r2SCAN predicts that Sc2InGa2N5 (space group #160) has a ΔEf of -0.91 eV atom⁻¹.
PBEsol predicts that Sc2InAlO6 (space group #8) has an effective mass of electrons of 0.39 m0.
GW (G0W0@PBE) gives NaAlH4 (space group I41/a) (-1.5% biaxial strain in the (001) plane) a computed direct band gap of 7.158 eV.
SevenNet-0 (machine-learned potential) predicts that SrCaNi4As4 (space group #12) has a ΔEf of -0.68 eV atom⁻¹.
PBEsol predicts that YSc2InN4 (space group #10) (uniaxial strain ε = +0.5% along [001]) has a directional harmonic mean hole mass ⟨1/mh*⟩⁻¹ of 0.397 m0, a ΔE vs. the undeformed cell of 0.312 meV atom⁻¹ and a tension-positive uniaxial stress of 1.599 GPa.
PBE predicts that ordered Ge0.25Si0.75 (space group #6) ((001) biaxial strain, ε = -3%) has a longest Ge–X distance (X = first-shell neighbor) of 2.415 Å and a perpendicular strain ε⊥ along the (001) normal of 1.287 %.
PET-OMat-S (machine-learned potential) gives 2H-SiC ((0001) biaxial strain, ε = +1.5%) a min. optical phonon freq. at Γ (imag. as negative) of 258.0 cm-1.
PBE+D3 gives ordered Ga0.75Al0.25As (space group #156) a mean atomic volume of 23.7 Å^3/atom.
PBE+rVV10L gives α-NaFeO2-type LiInSe2 (space group #166) a mean atomic volume of 21.7 Å^3/atom.
PET-OMAD-S+D3(BJ) (machine-learned potential) gives Al4TeSeS2 (space group #156) (ordered P3m1 structure with 0% unlike-atom pairs) a ΔEf of -0.60 eV atom⁻¹.
PBE+D3 predicts that Zn2NCl (space group R3m) (+2% biaxial strain in the (0001) plane, other dimensions held) (remark: doubtful: the gap is so narrow that the bands may be crossed or inverted) has a computed Eg of 0.06 eV. Measurements on unstrained Zn2NCl (Pna21) find a band gap of 3.21 eV.
MACE-MPA-0 (machine-learned potential) gives VNiSi (space group #216) (lattice fixed to that of TaNiSi) a longitudinal sound speed in the polycrystalline material of 5.743 km/s, a vt (polycrystal) of 3.225 km/s and a Debye temperature ΘD from the average sound velocity of 434.1 K.
LDA gives IrCo2Si6 (space group #164) a near-Fermi-level density of states (DOS, window half-width ≈ 0.2 eV) of 0.321 states/eV per atom.
PBEsol predicts that AuCuSn2 (space group #164) has a near-Fermi-level density of states (DOS, window half-width ≈ 0.4 eV) of 0.327 states/eV per atom.
PET-MAD-S 1.6 (machine-learned potential) predicts that InGa2Al2Sb5 (space group #160) ((0001) biaxial strain, ε = +2%) has a mean atomic volume of 31.2 Å^3/atom.
optB88-vdW gives OsO3 (space group #221) a near-Fermi-level density of states (DOS, window half-width ≈ 0.2 eV) of 0.389 states/eV per atom, a Fermi velocity averaged over the Fermi surface of 6.913 10⁵ m/s, a GH of 120.1 GPa, an aggregate Young's modulus Y (VRH) of 307.9 GPa, a c11 of 588.0 GPa and a c12 of 58.43 GPa.
PET-MAD-S 1.6+D3(BJ) (machine-learned potential) gives zincblende AlP (space group #216) (uniaxial strain ε = +0.75% along [001]) a mean atomic volume of 20.3 Å^3/atom.
PBE gives PbHfO3 (space group Pbam) (+0.5% uniaxial strain along [010]) a ΔE vs. the undeformed cell of 0.196 meV atom⁻¹ and a tension-positive uniaxial stress of 1.035 GPa.
PBEsol gives ordered Ta0.5Nb0.5C (space group #123) (at 5 gigapascals) a near-Fermi-level density of states (DOS, window half-width ≈ 0.2 eV) of 0.326 states/eV per atom and a Fermi velocity averaged over the Fermi surface of 8.764 10⁵ m/s.
SevenNet-l3i5 (machine-learned potential) gives Pb3ZrSn2O9 (space group #38) a mean atomic volume of 14.7 Å^3/atom.
PET-OMat-S (machine-learned potential) predicts that VPt7Si5Ge3 (space group #6) has a GH of 54.68 GPa, an aggregate Young's modulus Y (VRH) of 146.8 GPa, a νH of 0.342, a longitudinal sound speed in the polycrystalline material of 4.412 km/s, a vt (polycrystal) of 2.162 km/s and a Debye temperature ΘD from the average sound velocity of 288.4 K.
PBEsol gives LuH3O3 (space group #173) a lattice constant a of 6.149 Å, a c of 3.420 Å, a density of 6.703 g cm⁻³, an average distance from each atom to its closest neighbor of 1.172 Å, a minimum first-shell coordination distance d_min of Lu of 2.316 Å and a longest Lu–X distance (X = first-shell neighbor) of 2.783 Å.
r2SCAN gives ordered Ge0.5Si2.5N4 (space group #82) ((100) biaxial strain, ε = +4.5%) a ΔE vs. the undeformed cell of 47.68 meV atom⁻¹ and a mean in-plane stress σ∥ (positive = tensile) of 17.26 GPa.
PET-OMat-S (machine-learned potential) predicts that CaVAsO6 (space group Cm) has a GH of 26.16 GPa, an aggregate Young's modulus Y (VRH) of 63.44 GPa, a νH of 0.213, a longitudinal sound speed in the polycrystalline material of 4.774 km/s, a vt (polycrystal) of 2.884 km/s and a Debye temperature ΘD from the average sound velocity of 381.8 K.